Computed values

crystal  symmetry  system  experimental value  functional  result
2H-SiC  P6₃mc  ε_biax = -1.6% in the (11-20) plane  -  GFN1-xTB (tight binding)  energy relative to the unstrained cell 8.521 meV/atom; mean in-plane stress, positive in tension -7.649 GPa
trigonal ordered Ta₀.₅Nb₀.₅N  P-3m1  -  -  DFT-r2SCAN  volume 10.6 Å³/atom
zinc-blende AlAs  F-43m  +1.5% strain applied along the [001] axis  unstrained AlAs (F-43m): volume 22.67 Å³/atom (diffraction)  LAK  volume 23.7 Å³/atom
hexagonal yttrium scandium boride YSc₃B₈  P6/mmm  -  -  DFT-PBEsol  density 4.137 g/cm³; mean distance to the nearest neighbour 2.045 Å; lattice constant a 6.334 Å; lattice constant c 3.583 Å; mean distance from Y to its 12 nearest neighbours 2.588 Å; mean distance from Sc to its 12 nearest neighbours 2.551 Å
cubic intermetallic AgCd  Pm-3m  -  volume 18.46 Å³/atom (diffraction)  DFT-PBEsol  volume 18.1 Å³/atom
trigonal tantalum tungsten molybdenum arsenide TaWMoAs₃  P3m1  -  -  DFT-r2SCAN  density of states within about 0.2 eV of the Fermi level 0.510 states/eV per atom; shear modulus (Hill average) 113.1 GPa; Young's modulus (Hill average) 284.6 GPa; elastic constant C11 280.1 GPa; elastic constant C12 113.5 GPa; elastic constant C13 156.6 GPa
RuO2  P42/mnm  +0.5% uniaxial strain along [110]  -  PET-OMat-S (machine-learned potential)  energy relative to the unstrained cell 0.313 meV/atom; uniaxial stress, positive in tension 1.946 GPa
AlB2-type YB2  P6/mmm  +2% uniaxial strain along [11-20]  -  DFT-r2SCAN  lowest optical phonon at the zone centre (negative if imaginary) 350.2 cm⁻¹; electron-phonon coupling constant λ 0.424; electrons' mean free path at 300 K 9.246 nm
orthorhombic barium palladium oxide Ba₂PdO₃  Immm  -  -  DFT-PBEsol  density of states within about 0.2 eV of the Fermi level 0.148 states/eV per atom; shear modulus (Hill average) 47.60 GPa; Young's modulus (Hill average) 123.3 GPa; Poisson's ratio (Hill average) 0.295; longitudinal speed of sound in a polycrystal 4.834 km/s; transverse speed of sound in a polycrystal 2.608 km/s
SrGaGeH  P3m1  -  -  DFT (LDA)  volume 18.1 Å³/atom
B2 MgLa  -  -2% strain applied along the [001] axis  -  AM05+SOC  density of states within about 0.2 eV of the Fermi level 0.994 states/eV per atom; mean Fermi velocity 3.670 10⁵ m/s
WGeSi  I4mm  -  -  SevenNet-l3i5 (machine-learned potential)  elastic constant C44 108.8 GPa; Poisson's ratio (Hill average) 0.309; longitudinal speed of sound in a polycrystal 5.605 km/s; transverse speed of sound in a polycrystal 2.944 km/s; elastic Debye temperature 402.0 K
tetragonal ordered Sc₀.₅Al₀.₅N  P4/mmm  +3.6% strain applied along the [110] axis  -  WC  mean electron effective mass 0.23 m_e
tetragonal ordered CdSe₀.₅S₀.₅  P-4m2  -  -  Stillinger-Weber (force field)  energy of mixing from CdS and CdSe in the F-43m structure 5.056 meV/atom
hexagonal intermetallic NbAl₂  P6/mmm  -  -  DFT-PBE  density of states within about 0.2 eV of the Fermi level 0.629 states/eV per atom; mean Fermi velocity 4.122 10⁵ m/s
HfSiC2  P3m1  +0.8% biaxial strain in the (0001) plane  -  optB88-vdW  computed smallest direct gap 1.516 eV